Zn3CdS3Se in P3m1, No. 156, Mg_{Zn} defect (next to 4 S), at a (0001) biaxial strain of +3% (ordered structure's axes), site fraction 1/12 | PBEsol | lattice parameter a: 4.026 Å | lattice parameter c: 12.71 Å | average bond length at the dopant site (4 nearest neighbors): 2.474 Å | volumetric strain based on volume per atom: 0.421 %
LiBe2 in Fd-3m, No. 227, neutral Li_{Be} defect, Be-rich case, periodic cell with 48 atoms | PW91 | energy of formation: 0.46 eV
Hf3CN2 in P-3m1, neutral Hf vacancy (next to 3 C and 3 N), under +0.8% of biaxial strain in the (0001) plane ({111} on the underlying cubic axes), 24-atom cell | PBE | D(E) averaged from about 0.4 eV below to about 0.4 eV above EF: 0.164 states/eV per atom
heazlewoodite (Ni3S2) | PBE | D(E) averaged from about 0.2 eV below to about 0.2 eV above EF: 0.389 states/eV per atom
(0001) AgLi3 surface in P63/mmc, No. 194, 4.6 Å thick film | RPBE (remark: doubtful: it includes the strain energy of another functional's geometry) | surface energy γ: 0.58 J/m2
corundum-type Ga2O3 | HSE06@PBE | calculated largest eigenvalue gap in the neighborhood of the Fermi level: 4.402 eV | calculated highest occupied to lowest unoccupied eigenvalue gap: 4.402 eV [measured: band gap 5.1 eV (α, corundum)]
MgLiNiIn in I-4m2 | SevenNet-l3i5 (machine-learned potential) | ΔH_mix relative to MgNi2In (Fm-3m) and MgLi2In (Fm-3m): -56.00 meV/atom
Ge2SSe in P21/m, No. 11, 2D form, 2L | WC | ionisation energy: 4.74 eV [measured: Ge2SSe (alloy, Pnma): ionisation energy 5.6 eV (XPS)]
Janus SnSSe in P3m1, No. 156, 2D form, 3L | LDA (remark: doubtful) | electron affinity χ: 5.26 eV
MoW2Si6 in C2/m, No. 12 | SevenNet-0 (machine-learned potential) | lowest ω_opt(Γ) (< 0 if imaginary): 80.73 cm⁻¹
BiSb3SeTe5 in Cm | MACE-MPA-0+D3(BJ) (machine-learned potential) | isotropic shear modulus μ (Hill approximation): 16.08 GPa | Young's modulus E in the Hill approximation: 41.52 GPa | ν (Hill average): 0.291 | polycrystalline longitudinal sound velocity: 2.830 km s⁻¹ | polycrystalline transverse sound velocity: 1.535 km s⁻¹ | Debye temperature ΘD from the average sound velocity: 161.6 K
GaInSe2 in P63mc, No. 186, 2D form, 1L | SevenNet-l3i5+D3(BJ) (machine-learned potential) | energy of cleavage: 0.29 J/m2
SnPbO2 in P4/nmm, No. 129, 2D form, 4L | optB86b-vdW | electron affinity χ: 4.07 eV
(0 1 0) Si3Ge surface in Cc, No. 9, 13.5 Å layer with hydrogen surface passivation | PET-OMAD-S (machine-learned potential) | γ (relative to bulk and molecular H2): 0.161 J/m2
Sn4S7Se in Cm, No. 8 | SevenNet-l3i5+D3(BJ) (machine-learned potential) | E_form: -0.52 eV/atom
AlIn2P3 in P3m1, No. 156, neutral V_{P} defect (next to 4 In), 24-atom supercell, referenced to the pure elements | PBE (remark: doubtful) | energy of formation: 2.35 eV